Simulation summary

GGA-PBEsol run on rhombohedral ZnGeN2 [R3m] (remark: without LO-TO splitting) finished: top optical phonon = 767 cm⁻¹ [observed: ZnGeN2 (Pna21): highest zone-centre phonon = 785.9 cm⁻¹ (single crystal, polarized micro-Raman)]
r2SCAN meta-GGA run on MnTiO3-II (remark: doubtful) finished: mean electron mass = 2.72 electron masses
PBEsol+D3(BJ) run on trigonal ordered In0.75Ga0.25Te0.25Se0.75 [P3m1], +1% uniaxial strain along [0001] finished: computed smallest direct gap = 0.327 eV
GGA-PBEsol run on orthorhombic ZrVMn [Imma] finished: volume = 14.8 Å³ per atom
HSE03 run on orthorhombic ordered Sc0.75Al0.25N [Pmmm], -0.75% biaxial strain in the (100) plane finished: computed smallest direct gap = 1.087 eV
GGA-PBEsol run on ReSSe, sheet, on the lattice of WSSe finished: mean distance to the nearest neighbour = 2.431 Å, height between the outermost atoms = 3.253 Å, mean distance from the Re site to its 6 nearest neighbours = 2.468 Å
WC run on rhombohedral GaScO3 [R3m] finished: computed smallest direct gap = 2.051 eV
GGA-PBE run on orthorhombic Sr3SO6 [Cmcm], at 2 GPa (remark: doubtful) finished: hole mass (harmonic mean over directions) = 1.446 m_e
GGA-PBE run on CaLa2TiO6 [R-3] (remark: without LO-TO splitting) finished: top optical phonon = 654 cm⁻¹
rev-vdW-DF2 run on tetragonal CoSbO3 [P4mm], +1.6% biaxial strain in the (001) plane, other dimensions held finished: net moment = 0.00 μB per atom
GGA-PBEsol run on BaSrTa2O6 [Amm2], +1.6% uniaxial strain along [100] finished: volume = 13.3 Å³ per atom
r2SCAN meta-GGA run on 2H-SiC [P63mc], started as wurtzite finished: computed smallest direct gap = 4.434 eV [observed: SiC (3C, F-43m): smallest direct gap = 6.0 eV (298 K)]
PBE+D3(BJ) run on hexagonal WReSe4 [P-6m2] finished: volume = 19.5 Å³ per atom
SevenNet-0 (machine-learned potential) run on tetragonal Rb2Sn2O5 [P4/mmm] finished: volume = 17.0 Å³ per atom
MACE-MPA-0 (machine-learned potential) run on δ2-MoN, -1.5% uniaxial strain along [1-100] finished: volume = 9.9 Å³ per atom [observed: unstrained MoN (P63mc): volume = 10.01 Å³/atom (diffraction)]
GGA-PBE run on orthorhombic NaInSnO4 [Pmc21] finished: volume = 13.1 Å³ per atom
GGA-PBEsol run on cubic ZrNi4Zn [F-43m] finished: density of states within about 0.2 eV of the Fermi level = 0.616 states/eV per atom
GGA-PBE run on hexagonal ordered TaAs0.5P0.5 [P-6m2] (remark: without LO-TO splitting) finished: top optical phonon = 366 cm⁻¹
rev-vdW-DF2 run on orthorhombic Ba2BiTaO6 [Pmm2] (remark: doubtful) finished: hole mass (harmonic mean over directions) = 1.129 m_e
rev-vdW-DF2 run on monoclinic InSc3O6 [Pm], at 4 GPa (remark: doubtful) finished: hole mass (harmonic mean over directions) = 1.366 m_e
PW91 run on tetragonal VFeNiSi [I-4m2], at 16 GPa finished: density of states within about 0.4 eV of the Fermi level = 1.002 states/eV per atom, largest spin moment on one atom = 0.904 μB
GGA-PBEsol run on Ag3Ni [Pm-3m] finished: Poisson's ratio (Hill average) = 0.373, longitudinal speed of sound in a polycrystal = 4.211 km/s, transverse speed of sound in a polycrystal = 1.892 km/s, elastic Debye temperature = 257.3 K
PBEsol+D3(BJ) run on tetragonal LiCuO [I4/mmm] finished: hole mass (harmonic mean over directions) = 2.560 m_e
r2SCAN meta-GGA run on rhombohedral Li5NCl2 [R-3m], -0.75% uniaxial strain along [1-100] finished: lowest optical phonon at the zone centre (negative if imaginary) = 104.9 cm⁻¹, mean electronic relative permittivity = 3.387, long-wavelength refractive index (mean over directions) = 1.841
PBE+D3(BJ) run on trigonal ordered Hf0.5Zr0.5Cl3 [P312], at 4.5 GPa finished: lattice constant a = 5.869 Å, lattice constant c = 5.645 Å, density = 4.757 g/cm³, mean distance to the nearest neighbour = 2.478 Å, shortest distance from Cl to its first shell of neighbours = 2.473 Å, longest distance from Cl to its first shell of neighbours = 2.509 Å
HSE06@PBE run on hexagonal ordered InGa0.5Al0.5O3 [P-6m2], -4.5% biaxial strain in the (0001) plane, other dimensions held finished: computed band gap = 3.90 eV
PET-OMat-S (machine-learned potential) run on CuAu-ordered GaSb0.5As0.5, +1% biaxial strain in the (001) plane (remark: without LO-TO splitting) finished: top optical phonon = 227 cm⁻¹
DFT-LDA run on PtAgSnSb [Pmn21] finished: density of states within about 0.2 eV of the Fermi level = 0.481 states/eV per atom
GGA-PBE run on cubic BaZrO3 [Pm-3m] finished: volume = 15.1 Å³ per atom [observed: volume = 14.73 Å³/atom (diffraction)]
PET-OMat-S (machine-learned potential) run on cubic PtFe [Pm-3m] (remark: not the ground state) finished: elastic constant C11 = 72.15 GPa, elastic constant C12 = 236.0 GPa, elastic constant C44 = 98.31 GPa
GGA-PBEsol run on cubic Li3Au [Fm-3m] finished: density of states within about 0.2 eV of the Fermi level = 0.332 states/eV per atom, mean Fermi velocity = 7.100 10⁵ m/s, shear modulus (Hill average) = 10.75 GPa, Young's modulus (Hill average) = 29.45 GPa, elastic constant C11 = 39.78 GPa, elastic constant C12 = 36.40 GPa
GGA-PBEsol run on trigonal Cd3PSb [P3m1], at 2 GPa finished: density of states within about 0.2 eV of the Fermi level = 0.272 states/eV per atom